Al4TeSe2S (space group R3m) | DFT (LDA) | bulk modulus: 31 GPa
BaCl3Li (space group Pm-3m) | PBE+D3 | bulk modulus: 34 GPa
Cd2Se3Sn2Te (space group Pmmm) | PET-OMat-S (machine-learned potential) | bulk modulus: 48 GPa
Cd3HgS3Se (space group P3m1) | Stillinger-Weber (force field) | bulk modulus: 61 GPa
IrSi4Ti3 (space group Pm) | PET-OMat-S (machine-learned potential) | bulk modulus: 157 GPa
Th2InH4 (space group I4/mcm), on the lattice of Th2AlH4 | MACE-MPA-0 (machine-learned potential) | bulk modulus: 121 GPa
ZrNiSi4 (space group R-3m) | PET-OMat-S (machine-learned potential) | bulk modulus: 121 GPa
ordered Sc0.5In0.5N (space group P4/mmm) | SevenNet-l3i5 (machine-learned potential) | bulk modulus: 177 GPa
Cl6CsTiTl (space group P3m1) | PET-MAD-S 1.6 (machine-learned potential) | bulk modulus: 12 GPa
S2Zr (space group P-3m1) | PBE+D3(BJ) | bulk modulus: 39 GPa [expt.: bulk modulus = 32.7 GPa (powder, synchrotron XRD without pressure medium)]
CaZn3O4 (space group C2/m) | rigid-ion Morse (force field) | bulk modulus: 127 GPa
CsCl-type MoTa | DFT-PBE | bulk modulus: 239 GPa
PRu2 (space group Fm-3m) | PET-OMat-S (machine-learned potential) | bulk modulus: 232 GPa
PbAlS2F (space group P4/mmm) | DFT-PBEsol | bulk modulus: 94 GPa
Al6NbTi (space group Cmmm) | PET-MAD-S 1.6 (machine-learned potential) | bulk modulus: 110 GPa
CsCl-type LiPd | SevenNet-l3i5 (machine-learned potential) | bulk modulus: 61 GPa
Al2TaNbO8 (space group I-4) | SevenNet-l3i5 (machine-learned potential) | bulk modulus: 221 GPa
Ta2WSi6 (space group C222) | MACE-MPA-0 (machine-learned potential) | bulk modulus: 277 GPa
ordered Sc0.5Al0.5N (space group P-4m2) | DFT-PBEsol | bulk modulus: 169 GPa
ordered Ga0.5Al0.5As (space group P3m1) | PET-OMat-S (machine-learned potential) | bulk modulus: 63 GPa
GeSSe (space group P3m1) | DFT (LDA) | bulk modulus: 45 GPa
ZnAl2SnO6 (space group P-3m1) | PBE+D3(BJ) | bulk modulus: 90 GPa
half-Heusler NiSbSc (space group F-43m) | DFT-PBEsol | bulk modulus: 113 GPa
In4Ga3P5As2 (space group R3m) | PET-OMAD-S (machine-learned potential) | bulk modulus: 65 GPa
zinc-blende NSc (space group F-43m) | DFT-PBEsol | bulk modulus: 149 GPa [expt.: NSc (Fm-3m): bulk modulus = 221 GPa (powder, synchrotron XRD in a diamond anvil cell to 53.9 GPa)]
ordered AlAs0.25Sb0.75 (space group I-42m) | PET-OMAD-S (machine-learned potential) | bulk modulus: 54 GPa
AuCu3 (space group Pm-3m), using the AuAg3 cell parameters | DFT-PBEsol | bulk modulus: 25 GPa [expt.: unstrained AuCu3 (phase not stated): bulk modulus = 151.8 GPa (300 K, cubic, from single-crystal elastic constants)]
S2Se2SnW (space group P3m1) | rVV10 | bulk modulus: 42 GPa
As10Cu4Sn (space group R3m) | MACE-MPA-0 (machine-learned potential) | bulk modulus: 46 GPa
Ge2O8PbSi (space group Cmmm) | DFT-PBEsol | bulk modulus: 209 GPa
Ca3O4Zn (space group P4/mmm) | DFT-PBEsol | bulk modulus: 121 GPa
HfTe2 (space group Pa-3) | optB88-vdW | bulk modulus: 70 GPa